Task: estimate the HSE06 result for indium incorporated on the mercury sublattice (In_Hg) in ordered Cd₀.₂₅Hg₀.₂₅Zn₀.₅Se (Pmm2) (site fraction 1/4).
Answer: calculated maximum gap around the Fermi energy 1.220 eV and calculated ε(lowest unoccupied) − ε(highest occupied) 0.000 eV

Q: What does HISS give for a neutral Sn-on-Si antisite (site 5 of 5) in Si5GeSn4 (Imm2) (30-atom cell)?
A: The calculated maximum gap around the Fermi energy is 0.835 eV and the calculated ε(lowest unoccupied) − ε(highest occupied) is 0.835 eV.

Task: estimate the mTASK result for Ga3NP2 (I-4m2).
Answer: calculated maximum gap around the Fermi energy 1.104 eV and calculated ε(lowest unoccupied) − ε(highest occupied) 1.104 eV

Q: What does PBEsol give for silicon incorporated on the aluminum sublattice (Si_Al) in K₂AlH₅ (P4/mmm) (site fraction 1/4)?
A: The calculated maximum gap around the Fermi energy is 1.615 eV and the calculated ε(lowest unoccupied) − ε(highest occupied) is 0.000 eV.

Task: estimate the HSE06 result for silicon incorporated on the tin sublattice (Si_Sn) in tin disulfide (SnS₂) (I4₁/amd) (site fraction 1/8).
Answer: calculated maximum gap around the Fermi energy 1.861 eV and calculated ε(lowest unoccupied) − ε(highest occupied) 1.861 eV
Experiment gives undoped SnS2 (2H polytype, hexagonal layered, P-3m1) a band gap of 2.25 eV (single crystal, 300 K, FTIR optical absorption).

Task: estimate the HSE06 result for Pb₅SnS₆ (C2/m).
Answer: calculated maximum gap around the Fermi energy 0.620 eV and calculated ε(lowest unoccupied) − ε(highest occupied) 0.620 eV

Q: What does PBEsol give for hydrogen incorporated on the oxygen sublattice (H_O) (site 1 of 2) in magnesium orthosilicate (Mg₂SiO₄) (P3̄m1) (site fraction 1/24)?
A: The calculated maximum gap around the Fermi energy is 3.427 eV and the calculated ε(lowest unoccupied) − ε(highest occupied) is 0.794 eV.
Experiment gives undoped Mg2SiO4 (forsterite, Pnma) a band gap of 8.7 eV (300 K, normal-incidence specular reflectance).

Q: What does HSE06 give for a neutral S interstitial in FrCu3S2 (P-3m1) (36-atom cell)?
A: The calculated maximum gap around the Fermi energy is 2.057 eV and the calculated ε(lowest unoccupied) − ε(highest occupied) is 0.872 eV.

Task: estimate the r²SCAN+D3(BJ) result for a neutral Au vacancy (site 2 of 2) in KAuCl4 (P21/c) (24-atom cell).
Answer: calculated maximum gap around the Fermi energy 1.289 eV and calculated ε(lowest unoccupied) − ε(highest occupied) 0.395 eV

Q: What does HSE06 give for a neutral Bi vacancy in In2PBi (I-42d) (32-atom cell)?
A: The calculated maximum gap around the Fermi energy is 0.292 eV and the calculated ε(lowest unoccupied) − ε(highest occupied) is 0.000 eV.

Task: estimate the PBEsol result for geikielite (MgTiO3) (R-3).
Answer: calculated maximum gap around the Fermi energy 3.633 eV and calculated ε(lowest unoccupied) − ε(highest occupied) 3.633 eV
When it is measured, the band gap is 3.7 eV (geikielite).

Task: estimate the HSE06 result for Ga substituting for Si in Bi2SiO5 (Cmc21) (1 in 4).
Answer: calculated maximum gap around the Fermi energy 2.810 eV, calculated ε(lowest unoccupied) − ε(highest occupied) 1.188 eV, total spin magnetic moment of the cell 1 μ_B and largest local spin magnetic moment μ_spin 0.200 μ_B

Task: estimate the HSE06 result for a neutral selenium antisite on the tellurium site (Se_Te) in LaAgSeTe (P2₁/c) (32-site supercell).
Answer: calculated maximum gap around the Fermi energy 1.296 eV and calculated ε(lowest unoccupied) − ε(highest occupied) 1.296 eV

Q: What does HSE06 give for ScGeSb₃Te₇ (P3m1)?
A: The calculated maximum gap around the Fermi energy is 0.606 eV and the calculated ε(lowest unoccupied) − ε(highest occupied) is 0.606 eV.

Task: estimate the HSE06 result for AuPO4 (C2/c).
Answer: calculated maximum gap around the Fermi energy 3.611 eV and calculated ε(lowest unoccupied) − ε(highest occupied) 3.611 eV

Q: What does B3LYP+SOC give for arsenic incorporated on the bismuth sublattice (As_Bi) in trirutile MgBi₂O₆ (site fraction 1/8)?
A: The calculated maximum gap around the Fermi energy is 1.253 eV and the calculated ε(lowest unoccupied) − ε(highest occupied) is 1.253 eV.
When undoped MgBi2O6 (trirutile, P42/mnm) is measured, the band gap is 1.66 eV (powder, UV-Vis diffuse reflectance).

Task: estimate the revTPSS result for calcium incorporated on the barium sublattice (Ca_Ba) in cubic barium zirconate (site fraction 1/7).
Answer: calculated maximum gap around the Fermi energy 3.329 eV and calculated ε(lowest unoccupied) − ε(highest occupied) 3.329 eV
Measurements on undoped BaZrO3 (cubic perovskite, Pm-3m) find a band gap of 5.3 eV.

Task: estimate the HSE12 result for thortveitite-type scandium disilicate.
Answer: calculated maximum gap around the Fermi energy 7.009 eV and calculated ε(lowest unoccupied) − ε(highest occupied) 7.009 eV

Task: estimate the HSEsol result for lithium incorporated on the magnesium sublattice (Li_Mg) (site 1 of 5) in ordered Mg₀.₆₂₅Zn₀.₃₇₅O (P3m1) (site fraction 1/15).
Answer: calculated maximum gap around the Fermi energy 3.006 eV, calculated ε(lowest unoccupied) − ε(highest occupied) 0.203 eV, total spin magnetic moment of the cell 1 μ_B and largest local spin magnetic moment μ_spin 0.223 μ_B

Q: What does HSE06+D3(BJ) give for Cd substituting for In (site 1 of 2) in In2Ga2SeTe3 (P3m1) (1 in 8)?
A: The calculated maximum gap around the Fermi energy is 0.623 eV and the calculated ε(lowest unoccupied) − ε(highest occupied) is 0.000 eV.

Task: estimate the HSE06 result for NaCr₃O₈ (C2/m).
Answer: calculated maximum gap around the Fermi energy 2.942 eV, calculated ε(lowest unoccupied) − ε(highest occupied) 2.942 eV and largest local spin magnetic moment μ_spin 2.536 μ_B

Task: estimate the LDA result for lead incorporated on the yttrium sublattice (Pb_Y) in 2H-YCuO₂ (site fraction 1/8).
Answer: calculated maximum gap around the Fermi energy 2.397 eV and calculated ε(lowest unoccupied) − ε(highest occupied) 0.000 eV
As measured, undoped YCuO2 (phase not stated) has an optical gap of 3.5 eV.

Q: What does r2SCAN give for the neutral arsenic vacancy (V_As) (site 2 of 4) in GaAl₆As₇ (I4̄m2) (28-site supercell)?
A: The calculated maximum gap around the Fermi energy is 0.742 eV and the calculated ε(lowest unoccupied) − ε(highest occupied) is 0.000 eV.

Task: estimate the HSE06 result for a neutral Mn vacancy (6-fold site) in Nb6Mn3O11 (P-3m1) (40-atom cell) (remark: not the ground state; doubtful: the moment doesn't fit the electron count, so bands are partly filled on this k-mesh).
Answer: calculated maximum gap around the Fermi energy 1.245 eV, calculated ε(lowest unoccupied) − ε(highest occupied) 0.000 eV, total spin magnetic moment of the cell 24.5 μ_B and largest local spin magnetic moment μ_spin 4.556 μ_B